Crystal, Space group, Case, measured, Theory, Remark, Volume [Å³ per atom]
zinc selenide, -, "biaxial ε_∥ = +0.75%, (001) plane", unstrained ZnSe (F-43m): volume = 22.55 Å³/atom (diffraction), PET-MAD-S 1.6 (machine-learned potential), -, 23
C₂TaTi, P4/mmm, 1:1 superlattice, -, PBEsol, -, 10
HfO₈Sn₃, Immm, -, -, PET-OMAD-S (machine-learned potential), -, 12
Mo₂TaW, Fm3̄m, -, -, PET-OMAD-S (machine-learned potential), -, 16
CaNi₂Si₂, I4/mmm, -, -, MACE-MPA-0 (machine-learned potential), -, 15
YBi2O4Cl, P4/mmm, -, volume = 16.46 Å³/atom (diffraction), PET-MAD-S 1.6 (machine-learned potential), -, 17
tetragonal GeS2, I-42d, -, volume = 22.88 Å³/atom (diffraction), LDA, -, 22
MgGeN2, R3m, +2.4% biaxial strain in the (0001) plane, -, PBE, -, 13
cubic tantalum carbide, -, -, volume = 11.04 Å³/atom (diffraction), PBE, -, 11
indium phosphide, -, at 2 GPa, InP (F-43m) at ambient pressure: volume = 25.03 Å³/atom (diffraction), PBEsol, -, 25
rock-salt LiCl, Fm-3m, at 2.5 GPa, LiCl (Fm-3m) at ambient pressure: volume = 17.00 Å³/atom (diffraction), PBE+D3, -, 16
zinc-blende silicon carbide, -, at 5 GPa, SiC (F-43m) at ambient pressure: volume = 10.35 Å³/atom (diffraction), r2SCAN, -, 10
ε-zirconium dihydride, -, -, volume = 9.09 Å³/atom (diffraction), LAK, -, 9
rock-salt barium sulfide, -, "biaxial ε_∥ = +0.5%, (001) plane", unstrained BaS (Fm-3m): volume = 32.58 Å³/atom (diffraction), PBE+D3, -, 33
AlBa₂GaH₂Si₂, Cm, -, -, PET-OMAD-S (machine-learned potential), -, 20
AuGa, P4/nmm, -, AuGa (Pnma): volume = 17.14 Å³/atom (diffraction), SCAN, -, 17
CsCl-type RuSi, Pm-3m, -, -, r2SCAN, -, 12
Bi₂CaMg₂, P3̄m1, -, volume = 29.76 Å³/atom (diffraction), PET-OMAD-S (machine-learned potential), -, 29
CSVW, R3m, -, -, LAK, -, 13
wurtzite indium antimonide, P6₃mc, -, InSb (F-43m): volume = 33.85 Å³/atom (diffraction), PET-OMAD-S (machine-learned potential), -, 35
thallium bismuth selenide, I4/mcm, -, -, PBEsol, -, 28
YTiGe, P4/nmm, -, volume = 20.85 Å³/atom (diffraction), PBEsol, -, 20
D022 titanium trialuminide, -, "biaxial ε_∥ = -0.75%, (001) plane", -, EAM (force field), doubtful: it relaxed to a cell whose proportions differ from the given one's by over 8%, 17
AlHSiSr, P3m1, -, -, rev-vdW-DF2, -, 19
PbFCl-type lanthanum fluorosulfide, -, -, volume = 19.09 Å³/atom (diffraction), PET-OMat-S+D3(BJ) (machine-learned potential), -, 19
ordered Sc₀.₅Ga₀.₅N, R3̄m, "biaxial ε_∥ = -0.5%, (0001) plane", -, PET-MAD-S 1.6 (machine-learned potential), -, 10
ordered Sc₀.₅In₀.₅N, P4/mmm, -, -, PBE, -, 12
rhombohedral sodium azide, -, at 5 GPa, -, PBEsol, -, 13
hcp Mg, P63/mmc, at 8 GPa, Mg (P63/mmc) at ambient pressure: volume = 23.24 Å³/atom (diffraction), MEAM (force field), -, 20
Al₂Ni, P3̄m1, -, -, PET-OMat-S (machine-learned potential), -, 14
chalcopyrite lithium aluminum telluride, -, -, -, PET-OMAD-S (machine-learned potential), -, 29
B1 scandium antimonide, -, -, volume = 25.14 Å³/atom (diffraction), PET-OMAD-S (machine-learned potential), -, 24